DFT results

TiSiN₂O (Cc), -0.5% uniaxial strain along [001] | SevenNet-0 (machine-learned potential) | lowest optical phonon at the zone centre (negative if imaginary): 135.2 cm⁻¹
CoAl4 (Ccce) | GGA-PBE | volume: 16.6 Å³ per atom
ZrTi₃O₈ (P4̄m2), -0.75% uniaxial strain along [110] | GFN1-xTB (tight binding) | calculated band gap: 1.60 eV
GaAlBP3 (C2221), +3% shear strain between [010] and [001] | PBE0@PBE | calculated band gap: 2.46 eV
GaAl2InO6 (Cm) | HSE06@PBE | calculated band gap: 3.86 eV
alpha-PbO2-type SnO₂ | PET-OMat-S (machine-learned potential) | volume: 12.4 Å³ per atom [expt.: SnO2 (P42/mnm): volume 11.91 Å³/atom (diffraction)]
Cd₃Ge₂MgO₆ (P4mm) | MACE-MPA-0 (machine-learned potential) (remark: doubtful: it includes the strain energy of another functional's geometry) | energy of formation: -1.13 eV per atom
InS (P6̄m2) | SevenNet-l3i5+D3(BJ) (machine-learned potential) | lowest optical phonon at the zone centre (negative if imaginary): 18.01 cm⁻¹
A15 Nb₃Ga | GGA-PBEsol | volume: 16.8 Å³ per atom [expt.: volume 17.21 Å³/atom (diffraction)]
Li₂MgSb₂O₇ (I4/mmm), at 12 GPa | PET-OMAD-S+D3(BJ) (machine-learned potential) | volume: 9.8 Å³ per atom
VTe₂, isolated sheet | DFT-LDA | net moment: 0.00 μB per atom
Ca₃ZnCu₂O₆ (P2/m), on the lattice of Ca3CdCu2O6 | GGA-PBE | mean distance to the nearest neighbour: 2.125 Å | mean distance from the Zn site to its 4 nearest neighbours: 2.045 Å
YbC₆ (P6₃/mmc) | PET-OMat-S (machine-learned potential) | lowest optical phonon at the zone centre (negative if imaginary): 57.14 cm⁻¹
Pd₆InBBi (P6̄) | r²SCAN | calculated band gap: 0.00 eV
WMo (Cmmm), -0.8% uniaxial strain along [001] | EAM (force field) | volume: 15.8 Å³ per atom
YAlN₂ (P4/mmm) | LDA (VWN) | calculated smallest direct gap: 0.330 eV
Cd₂AsF (P6̄m2) | PBEsol+D3(BJ) (remark: doubtful: it includes the strain energy of another functional's geometry) | energy of formation: -0.64 eV per atom
Al₃As₂Sb (P3m1) | SCAN | mean electron mass: 0.33 electron masses
MgZnSSe (P3m1), +3% biaxial strain in the (0001) plane | GGA-PBE | lowest optical phonon at the zone centre (negative if imaginary): 59.17 cm⁻¹
Pb₂TiRuO₆ (Pmm2), -1.6% biaxial strain in the (001) plane | vdW-DF-cx | net moment: 0.04 μB per atom
BiPTa2O4Te4 (Cm) | PBE0@PBE (remark: doubtful: the step to a band edge, which was taken from another method's bands, may not hold here) | calculated smallest direct gap: 1.380 eV
LaZnSbSe (P4/nmm) | GGA-PBE | volume: 26.6 Å³ per atom
Sr2TiMnO6 (P4/mmm), +2.4% uniaxial strain along [110] | GGA-PBEsol (remark: not the ground state; doubtful) | density of states within about 0.2 eV of the Fermi level: 0.115 states/eV per atom | spin polarisation near the Fermi level: 95.84 %
ZnCd3S4 (P-43m) | Stillinger-Weber (force field) | bulk modulus: 65 GPa